DFT results

Rb$_{2}$NaErF$_{6}$ (Fm-3m) | r2SCAN | static dielectric constant ε$_{0}$: 10
molybdenite (MoS$_{2}$) (P6$_{3}$/mmc) | r2SCAN+D4, averaged at 300 K | mean hole effective mass m$_{h}$*: 0.76 mₑ [experimental value: hole mass = 0.8 m_e (2H, in the basal plane, 20 K, ARPES)]
CaTl$_{2}$Pb (P4/mmm), wavelength: 532, thickness: 10 | PBEsol | minimum principal-axis plasma energy ħω_p,min: 7.32 eV | intermediate principal plasma energy normalized to the largest: 1 | reflectivity R(λ = 532 nm): 80 % | LSPR quality factor −ε′/ε″ (λ = 532 nm): 1.80 | lightness L*: 92 | CIELAB a*: -1
LiInTe$_{2}$ (I222) | r2SCAN+rVV10 | cell volume per atom: 31 Å³ per atom
SrCu2O2 (I41/amd) | r2SCAN | calculated density: 5.61 g cm⁻³ | ΔE vs. competing phases: 29 meV atom⁻¹ | atomization energy per atom: 4.58 eV atom⁻¹ [experimental value: density = 5.51 g/cm³ (single crystal, direct density measurement)]
Li$_{3}$AlN$_{2}$ (I-42d) | r2SCAN+rVV10 | heat of formation: -1.0 eV atom⁻¹ [experimental value: Li3AlN2 (cubic, Ia-3): formation enthalpy = -567.8 kJ/mol (298 K, oxide melt solution calorimetry)]
RbSbO3 (I41md) | r2SCAN | heat of formation: -1.7 eV atom⁻¹
Hf2NCl2 (R-3m) | rev-vdW-DF2 | cell volume per atom: 17 Å³ per atom
YSbSe (P4/nmm) | r2SCAN | calculated density: 6.30 g cm⁻³ | ΔE vs. competing phases: 5 meV atom⁻¹ | atomization energy per atom: 4.59 eV atom⁻¹ | N(E$_{F}$): 0.07 per eV per atom
InSeBr (Pmmn) | HSE06+D3 | cell volume per atom: 27 Å³ per atom
ScAlF$_{6}$ (P312) | r2SCAN | calculated minimum direct band gap: 7.41 eV
SrIr2BP (Fdd2) | a learned potential, on a structure that the potential relaxed and DFT didn't | volume after relaxation with a machine-learning interatomic potential instead of DFT: 16.82 Å³ per atom | MLIP formation energy (MLIP-relaxed structure, no DFT relaxation): -0.627 eV atom⁻¹ | MLIP energy above competing phases (MLIP-relaxed structure, no DFT relaxation): 124 meV atom⁻¹
Cs$_{2}$PbBi$_{2}$Te$_{5}$ (R3m) | r2SCAN+rVV10 | heat of formation: -0.7 eV atom⁻¹
LaAu$_{2}$Si$_{2}$ (I4/mmm) | PBEsol | resistivity of a square wire of width 8 nm at 300 K: 32.2 μΩ-cm
LiTlSe (P4/nmm) | a calculation of effective masses (r2SCAN on HSE06's structure, without spin-orbit coupling) | hole effective mass in the lightest direction: 0.77 mₑ | hole effective mass in the heaviest direction: 3.32 mₑ | energy separation between the highest and second-highest valence bands at the VBM k-point: 0.84 eV | smallest splitting between the lowest and next conduction bands near the conduction band minimum: 2.99 eV | minimum energy spacing between the highest and second-highest valence bands near the band edge: 0.28 eV | average effective mass of the heavier carrier (r2SCAN): 1.03 mₑ
In$_{3}$PbBi (I4mm) | r2SCAN | total magnetic moment per atom: 0.0 μ_B/atom